{"compound": "hexagonal Bi1 Na1 O2", "space_group": "P6₃/mmc", "system": "fixed AgBiO₂ cell", "method": "HSEsol", "calculated band gap [eV]": 1.0}
{"compound": "monoclinic Au1 S2 Sb1", "space_group": "C2/m", "method": "r²SCAN", "N(EF) [states/eV per atom]": 0.202, "Fermi velocity averaged over the Fermi surface [10⁵ m/s]": 7.891}
{"compound": "monoclinic Mg1 Mn1 O1 S1", "space_group": "Cm", "method": "PBE", "magnetic moment per atom [μ_B/atom]": 0.0}
{"compound": "trigonal Te", "system": "[1-100]–[11-20] shear strain: +0.75%", "method": "PBE+D3(BJ)", "remark": "without LO-TO splitting", "highest Γ-point phonon frequency [cm^-1]": 127, "expt.": "unstrained Te (P3221): highest zone-centre phonon = 141 cm⁻¹ (Raman at room temperature)"}
{"compound": "B1 NdS", "system": "(001) biaxial strain, ε = +2%", "method": "PET-OMat-S (machine-learned potential)", "cell volume per atom [Å^3/atom]": 25, "expt.": "unstrained NdS (Fm-3m): volume = 23.03 Å³/atom (diffraction)"}
{"compound": "trigonal C4 Mo3 Si2 Zr3", "space_group": "P-3m1", "method": "SevenNet-l3i5 (machine-learned potential)", "elastic stiffness c44 [GPa]": 122.3}
{"compound": "rhombohedral C1 In2 O1", "space_group": "R3m", "method": "PBE", "remark": "without LO-TO splitting", "highest Γ-point phonon frequency [cm^-1]": 526}
{"compound": "rhombohedral Fe7 O8", "space_group": "R-3m", "method": "PBEsol", "density of states within about 0.4 eV of the Fermi energy [states/eV per atom]": 0.760, "spin polarization near EF [%]": -16.97, "largest atomic spin magnetic moment [μB]": 3.584}
{"compound": "half-Heusler TiNiSi", "method": "PBE", "remark": "without LO-TO splitting", "highest Γ-point phonon frequency [cm^-1]": 329}
{"compound": "tetragonal Ag1 Br4 Cu1 Rb1", "space_group": "I-4m2", "method": "PET-OMat-S (machine-learned potential)", "remark": "without LO-TO splitting", "highest Γ-point phonon frequency [cm^-1]": 193}
{"compound": "S1 Sb6 Se4 Te4", "system": "2D sheet", "method": "WC", "remark": "doubtful: it includes the strain energy of another functional's geometry", "E_f [eV per atom]": -0.2}
{"compound": "In4PAs3", "space_group": "P-43m", "system": "-0.8% uniaxial strain along [111]", "method": "r²SCAN", "remark": "without LO-TO splitting", "highest Γ-point phonon frequency [cm^-1]": 301}
{"compound": "Heusler Ru₂FeSn", "method": "AM05", "elastic-constant Debye temperature TD [K]": 408.5}
{"compound": "ZrTiSe4", "space_group": "P-4m2", "system": "at 1.5 GPa", "method": "PBE", "remark": "doubtful", "density of states within about 0.2 eV of the Fermi energy [states/eV per atom]": 0.114}
{"compound": "monoclinic Nb1 O10 Ta1 V2", "space_group": "Pm", "system": "+2.4% biaxial strain in (100), no Poisson relaxation", "method": "r²SCAN", "strain energy [meV per atom]": 18.82, "mean biaxial stress (tension positive) [GPa]": 8.999}
{"compound": "cubic CsCdCl₃", "space_group": "Pm-3m", "system": "(001) biaxial strain, ε = -1.5%", "method": "BLYP", "strain energy [meV per atom]": 2.417, "mean biaxial stress (tension positive) [GPa]": -0.824}
{"compound": "MnS2", "space_group": "Pnnm", "method": "MACE-MPA-0 (machine-learned potential)", "remark": "not the ground state", "cell volume per atom [Å^3/atom]": 14, "expt.": "MnS2 (Pa-3): volume = 18.76 Å³/atom (diffraction)"}
{"compound": "beta-Si₃N₄", "system": "(11-20) biaxial strain, ε = +1.5%", "method": "PBEsol", "static dielectric constant κ": 8, "expt.": "unstrained Si3N4 (β, P63/m): static permittivity = 7.9 (ceramic, 298 K)"}
{"compound": "hexagonal ordered Ni₂Ge₀.₅Si₀.₅", "space_group": "P-6m2", "system": "under 9 GPa", "method": "PBE", "calculated band gap [eV]": 0.0}
{"compound": "monoclinic ordered Hf₀.₁₂₅Ti₀.₈₇₅Si", "space_group": "Pm", "system": "(001) biaxial strain, ε = -1.5%", "method": "PBEsol", "d_max from Ti to its first coordination shell [Å]": 2.794, "out-of-plane strain ε⊥ for the (001) orientation [%]": 1.373}
{"compound": "orthorhombic Cd2 S3 Zn1", "space_group": "Imm2", "system": "under 1.5 GPa", "method": "r²SCAN+D4", "wavenumber of the lowest-lying optical phonon at the Brillouin zone centre (negative if imaginary) [cm^-1]": 48.78, "ε∞ (isotropic average)": 5.496, "long-wavelength index of refraction (isotropic average)": 2.344}
{"compound": "MgGa2P2", "space_group": "R-3m", "method": "WC", "calculated band gap [eV]": 0.0}
{"compound": "HfTiO4", "space_group": "I-4m2", "system": "+1.2% biaxial strain in the (001) plane", "method": "PBEsol", "out-of-plane strain ε⊥ for the (001) orientation [%]": -1.558}
{"compound": "SiGe", "space_group": "Imm2", "method": "PBEsol", "calculated band gap [eV]": 0.2, "expt.": "Si0.5Ge0.5 (alloy, amorphous): optical gap = 1.43 eV (film, hydrogenated a-Si,Ge:H, about 50 at.% Ge, magnetron sputtered, Tauc plot)"}